First-principles data

Task: estimate the PW91+SOC result for AgPt in P4/mmm, no. 123.
Answer: calculated E_gap 0.00 eV

Task: estimate the PET-OMAD-S (machine-learned potential) result for Al7Pt4Ir in P2/m, no. 10 (P = 16 GPa).
Answer: volume per atom 15.4 Å³/atom

Q: What does DFT-LDA give for Pb4Hg3InNa8 in P-6m2, no. 187 ((0001) biaxial strain, ε = -1.5%)?
A: The volume per atom is 25.6 Å³/atom.

Task: estimate the r²SCAN result for cubic perovskite TiBaO3 (ε = +3% along [111], all other strain components zero).
Answer: calculated E_gap 1.99 eV
In the lab, unstrained TiBaO3 (Pm-3m) shows a band gap of 3.41 eV (thermal gap from high-temperature equilibrium conductivity (above 600 C), conductivity minimum vs PO2).

Q: What does GGA-PBE give for zinc-blende GaAs (+1.6% [110] uniaxial strain) (remark: without LO-TO splitting)?
A: The highest-frequency Γ mode without LO–TO splitting is 250 cm^-1.
In the lab, unstrained GaAs (F-43m) shows a highest zone-centre phonon of 269.1 cm⁻¹ (polycrystal, 295 K, micro-Raman).

Q: What does PW91 give for Pd in Im-3m?
A: The DOS within ~0.2 eV of E_F is 1.355 states/eV per atom, the avg. Fermi velocity v_F is 4.455 10⁵ m/s and the structural energy difference ΔE relative to the fcc phase is 43.61 meV per atom.

Task: estimate the PET-OMAD-S (machine-learned potential) result for Nb5TaN6 in Cm, no. 8.
Answer: lowest ω_opt(Γ) (< 0 if imaginary) 146.8 cm^-1

Q: What does GGA-PBEsol give for NiCs2O2 in I4/mmm, no. 139?
A: The Voigt–Reuss–Hill shear modulus is 10.11 GPa, the Young's modulus E in the Hill approximation is 26.84 GPa, the elastic stiffness coefficient c11 is 34.47 GPa, the elastic stiffness coefficient c12 is 19.43 GPa, the elastic stiffness coefficient c13 is 18.54 GPa and the elastic stiffness coefficient c33 is 54.92 GPa.

Q: What does PBEsol+SOC give for LaPd2 in P6/mmm (-1% biaxial strain in the (0001) plane)?
A: The DOS within ~0.2 eV of E_F is 0.654 states/eV per atom and the avg. Fermi velocity v_F is 3.958 10⁵ m/s.

Task: estimate the PET-OMat-S+D3(BJ) (machine-learned potential) result for In2YAlN4 in Ama2.
Answer: Voigt–Reuss–Hill shear modulus 49.71 GPa, Young's modulus E in the Hill approximation 132.7 GPa, ω_max(Γ) of the simulation cell 666.4 cm^-1, energy relative to the ordered I-4 structure 9.292 meV per atom, Poisson's ratio (Hill) 0.335 and longitudinal wave velocity of the polycrystalline aggregate 5.956 km/s

Q: What does PBE+D3(BJ) give for CdCl2 in R-3m, no. 166 (remark: without LO-TO splitting)?
A: The highest-frequency Γ mode without LO–TO splitting is 222 cm^-1.

Task: estimate the GGA-PBEsol result for WZ AlAs.
Answer: ρ_calc 3.685 g/cm³, a-axis lattice constant 4.011 Å, lattice constant c 6.591 Å and mean distance between the aluminum site and the 4 closest atoms 2.461 Å
Experiment gives AlAs (F-43m) a density of 3.729 g/cm³ (300 K).

Task: estimate the GGA-PBE result for TiHfSi4 in Amm2, no. 38.
Answer: volume per atom 15.4 Å³/atom

Q: What does GGA-PBEsol give for Mg3VN3 in Cmcm?
A: The volume per atom is 11.8 Å³/atom.

Task: estimate the GGA-PBEsol result for Ti3TaSi8 in Pmm2, no. 25.
Answer: volume per atom 14.1 Å³/atom

Q: What does DFT-LDA give for BiGa2Br in P-6m2, no. 187?
A: The calculated E_gap is 0.00 eV.

Task: estimate the DFT-LDA result for B4N3Sb in Pmm2, no. 25 (remark: doubtful: it includes the strain energy of another functional's geometry).
Answer: E_f 0.02 eV/atom

Task: estimate the GGA-PBEsol result for NiYC2 in Amm2, no. 38.
Answer: volume per atom 11.8 Å³/atom

Q: What does GGA-PBEsol give for Zn9Cd in Amm2, no. 38?
A: The volume per atom is 14.8 Å³/atom.

Q: What does PET-OMat-S (machine-learned potential) give for Sn2CuAg5 in Pm, no. 6 (+1% [010] uniaxial strain)?
A: The strain energy per atom is 0.240 meV per atom and the applied uniaxial stress (σ > 0 for tension) is 0.408 GPa.

Q: What does GGA-PBE give for Ti3W3Zr2Si8 in Pmm2, no. 25?
A: The volume per atom is 15.8 Å³/atom.

Q: What does PET-OMat-S+D3(BJ) (machine-learned potential) give for MoW3S2Se6 in P3m1, no. 156 (ε = +2.4% along [11-20], all other strain components zero)?
A: The strain energy per atom is 6.386 meV per atom and the applied uniaxial stress (σ > 0 for tension) is 4.306 GPa.

Task: estimate the PBE+SOC result for Cs2Pb2Cl3Br3 in P-4m2.
Answer: hole eff. mass (directional harmonic avg.) 0.109 m_e

Task: estimate the GGA-PBE result for LiC in Immm, no. 71.
Answer: d_max from Li to its first coordination shell 2.556 Å